r2SCAN gives C(i)^{0} in Nb2WCrC2 (P4mm) (relative to the pure elements, supercell of 24 atoms) an energy of formation of 0.95 eV.
HSE06 gives a (100) slab of InPS2Se2 (C2) (11.8 Å thick film) a calculated electronic band gap of 2.48 eV.
r2SCAN gives P substituting for N (site 3 of 8) in Ta2WMo5N8 (P3m1) (12.5% P) an average DOS within approximately ±0.4 eV of the Fermi level of 0.390 states/eV per atom.
SCAN predicts that WCr4 (I4/m) has an average DOS within approximately ±0.4 eV of the Fermi level of 0.659 states/eV per atom.
SevenNet-l3i5 (machine-learned potential) gives Va(Ir)^{0} in IrRh2Ni5 (I4/mmm) (relative to the pure elements, supercell of 32 atoms) an energy of formation of 1.01 eV.
CHGNet 0.3.0 (machine-learned potential) predicts that L12 TiRh3 has a volume per atom of 14.4 A^3/atom. Measurements on it find a volume of 13.96 Å³/atom (diffraction).
vdW-DF2 gives the (100) surface of MgZnO2 (Pmma) (6.4 Å film) (remark: doubtful: it includes the strain energy of another functional's geometry) a γ_surf of 0.64 J m-2.
r2SCAN predicts that Mg7CoGe6O21 (P1) (far pair) has a minimum distance between the two cobalt atoms of 4.965 Å.
MACE-MPA-0 (machine-learned potential) gives SrPtO3 (Cmcm) a volume per atom of 12.8 A^3/atom.
r2SCAN predicts that a (010) film of Au4CuGa (about 11 Å thick ({001} on the underlying tetragonal axes), with Ag for the outermost Au) (remark: doubtful) has an average DOS within approximately ±0.2 eV of the Fermi level of 0.309 states/eV per atom.
PBEsol gives a thin (110)-oriented layer of AuZn2Ga (with a thickness of about 7 Å) an a-axis lattice constant of 4.911 Å, a lattice parameter b of 5.178 Å, a mean distance to the closest neighbouring atom of 2.580 Å and a thickness between the outermost atoms of 5.042 Å.
v2-sregTM gives a (10-10) slab of Ta2Ni3Al (P63/mmc) (4.2 Å thick film) a work function Φ of 4.21 eV.